DFT results

When CdZn2Se3 (Cc) is calculated with r²SCAN+rVV10, the frequency of the highest phonon mode is 243 cm-1, the ωLO,max at Γ is 243 cm-1, the arithmetic mean of the phonon frequencies is 145 cm-1, the Debye temperature ΘD based on the mean phonon frequency ⟨ω⟩ is 278 K, the largest gap in the vibrational density of states (VDOS) is 0 cm-1 and the E_ZPE is 26.9 meV/atom.
When lithium niobate-type MgTiO3 is calculated with DFT-r2SCAN, the frequency of the highest phonon mode is 834 cm-1, the ωLO,max at Γ is 834 cm-1, the arithmetic mean of the phonon frequencies is 402 cm-1, the Debye temperature ΘD based on the mean phonon frequency ⟨ω⟩ is 770 K, the largest gap in the vibrational density of states (VDOS) is 103 cm-1 and the E_ZPE is 74.7 meV/atom. In experiments on MgTiO3 (R-3), the Debye temperature is 687 K (from elastic constants, from the density and sound velocities measured by Liebermann).
We ran r²SCAN+U+rVV10 on CoSb2S2O4F12 (P-1) and found that its frequency of the highest phonon mode is 1331 cm-1, its ωLO,max at Γ is 1331 cm-1, its arithmetic mean of the phonon frequencies is 336 cm-1, its Debye temperature ΘD based on the mean phonon frequency ⟨ω⟩ is 645 K, its largest gap in the vibrational density of states (VDOS) is 423 cm-1 and its E_ZPE is 62.5 meV/atom.
We ran DFT-r2SCAN on Ca1 La2 S4 (#122) and found that its frequency of the highest phonon mode is 314 cm-1, its ωLO,max at Γ is 314 cm-1, its arithmetic mean of the phonon frequencies is 174 cm-1, its Debye temperature ΘD based on the mean phonon frequency ⟨ω⟩ is 335 K, its largest gap in the vibrational density of states (VDOS) is 0 cm-1 and its E_ZPE is 32.4 meV/atom.
When Fe1 Ni1 O6 Te1 (#102) is calculated with r²SCAN+U (remark: may be too low, without LO-TO splitting), the frequency of the highest phonon mode is 742 cm-1.
When Si1 Te2 (#122) is calculated with r²SCAN+rVV10, the frequency of the highest phonon mode is 415 cm-1, the ωLO,max at Γ is 387 cm-1, the arithmetic mean of the phonon frequencies is 171 cm-1, the Debye temperature ΘD based on the mean phonon frequency ⟨ω⟩ is 327 K, the largest gap in the vibrational density of states (VDOS) is 139 cm-1 and the E_ZPE is 31.7 meV/atom.
We ran DFT-r2SCAN on LaZnSn (P63/mmc) and found that its frequency of the highest phonon mode is 188 cm-1, its arithmetic mean of the phonon frequencies is 116 cm-1, its Debye temperature ΘD based on the mean phonon frequency ⟨ω⟩ is 223 K, its largest gap in the vibrational density of states (VDOS) is 18 cm-1, its E_ZPE is 21.6 meV/atom and its gravimetric heat capacity at constant volume (298 K) is 0.225 kJ/(kg K).
When K2NiP2 (Cmcm) is calculated with DFT-r2SCAN, the frequency of the highest phonon mode is 504 cm-1, the arithmetic mean of the phonon frequencies is 179 cm-1, the Debye temperature ΘD based on the mean phonon frequency ⟨ω⟩ is 343 K, the largest gap in the vibrational density of states (VDOS) is 115 cm-1, the E_ZPE is 33.2 meV/atom and the gravimetric heat capacity at constant volume (298 K) is 0.579 kJ/(kg K).
When As4 Ge1 Hg2 Si1 (#82) is calculated with r²SCAN+rVV10 (remark: may be too low, without LO-TO splitting), the frequency of the highest phonon mode is 388 cm-1.
We ran DFT-r2SCAN on C1 Ca1 N2 (#166) and found that its frequency of the highest phonon mode is 2222 cm-1, its ωLO,max at Γ is 2221 cm-1, its arithmetic mean of the phonon frequencies is 550 cm-1, its Debye temperature ΘD based on the mean phonon frequency ⟨ω⟩ is 1054 K, its largest gap in the vibrational density of states (VDOS) is 716 cm-1 and its E_ZPE is 102.2 meV/atom.
When Fe15 Ir1 (#221) is calculated with DFT-r2SCAN, the frequency of the highest phonon mode is 306 cm-1, the arithmetic mean of the phonon frequencies is 214 cm-1, the Debye temperature ΘD based on the mean phonon frequency ⟨ω⟩ is 410 K, the largest gap in the vibrational density of states (VDOS) is 0 cm-1, the E_ZPE is 39.7 meV/atom and the gravimetric heat capacity at constant volume (298 K) is 0.353 kJ/(kg K).
When Mg5 O6 Zn1 (#12) is calculated with DFT-r2SCAN, the frequency of the highest phonon mode is 696 cm-1, the ωLO,max at Γ is 696 cm-1, the arithmetic mean of the phonon frequencies is 379 cm-1, the Debye temperature ΘD based on the mean phonon frequency ⟨ω⟩ is 727 K, the largest gap in the vibrational density of states (VDOS) is 0 cm-1 and the E_ZPE is 70.5 meV/atom.
We ran DFT-r2SCAN on C2 Ca1 O6 Sr1 (#26) and found that its frequency of the highest phonon mode is 1611 cm-1, its ωLO,max at Γ is 1611 cm-1, its arithmetic mean of the phonon frequencies is 533 cm-1, its Debye temperature ΘD based on the mean phonon frequency ⟨ω⟩ is 1023 K, its largest gap in the vibrational density of states (VDOS) is 326 cm-1 and its E_ZPE is 99.2 meV/atom.
We ran DFT-r2SCAN on LiNbO3-type MgSnO3 and found that its frequency of the highest phonon mode is 728 cm-1, its ωLO,max at Γ is 728 cm-1, its arithmetic mean of the phonon frequencies is 386 cm-1, its Debye temperature ΘD based on the mean phonon frequency ⟨ω⟩ is 740 K, its largest gap in the vibrational density of states (VDOS) is 44 cm-1 and its E_ZPE is 71.7 meV/atom.
We ran r²SCAN+rVV10 on Bi2 O10 Te2 W1 (#15) and found that its frequency of the highest phonon mode is 899 cm-1, its ωLO,max at Γ is 899 cm-1, its arithmetic mean of the phonon frequencies is 329 cm-1, its Debye temperature ΘD based on the mean phonon frequency ⟨ω⟩ is 632 K, its largest gap in the vibrational density of states (VDOS) is 63 cm-1 and its E_ZPE is 61.2 meV/atom.
When Sm4Si2O7S3 (I41/amd) is calculated with DFT-r2SCAN, the frequency of the highest phonon mode is 1044 cm-1, the ωLO,max at Γ is 1044 cm-1, the arithmetic mean of the phonon frequencies is 362 cm-1, the Debye temperature ΘD based on the mean phonon frequency ⟨ω⟩ is 694 K, the largest gap in the vibrational density of states (VDOS) is 161 cm-1 and the E_ZPE is 67.3 meV/atom.